DFT results

BiKLi₆O₆ in R3̄m, rhombohedral / PBEsol (remark: without LO-TO splitting) / highest phonon wavenumber at q = 0 (without LO–TO splitting): 577 cm^-1
CuRhScZr in F4̄3m, cubic, +2.25% biaxial strain in the (001) plane / PBEsol (remark: without LO-TO splitting) / highest phonon wavenumber at q = 0 (without LO–TO splitting): 248 cm^-1
AsGaIn₄P₄ in R3m, rhombohedral / r2SCAN (remark: without LO-TO splitting) / highest phonon wavenumber at q = 0 (without LO–TO splitting): 359 cm^-1
D019 Mg₃Y / r2SCAN (remark: without LO-TO splitting) / highest phonon wavenumber at q = 0 (without LO–TO splitting): 259 cm^-1
LaPt₄Zn₂ in I4/mmm, tetragonal / PET-OMat-S (machine-learned potential) (remark: without LO-TO splitting) / highest phonon wavenumber at q = 0 (without LO–TO splitting): 197 cm^-1
AlAs₃NSb₃ in Cm, monoclinic, on the lattice of In3AlNAs3 / MACE-MPA-0 (machine-learned potential) (remark: without LO-TO splitting) / highest phonon wavenumber at q = 0 (without LO–TO splitting): 656 cm^-1
MgS (magnesium sulphide) in P6₃mc, hexagonal, started as P63mc / r2SCAN (remark: without LO-TO splitting) / highest phonon wavenumber at q = 0 (without LO–TO splitting): 422 cm^-1 [observed: MgS (Fm-3m): highest zone-centre phonon 240 cm⁻¹ (infrared spectroscopy)]
BaPb₂SnTe₄ in P4/mmm, tetragonal / PBEsol (remark: without LO-TO splitting) / highest phonon wavenumber at q = 0 (without LO–TO splitting): 141 cm^-1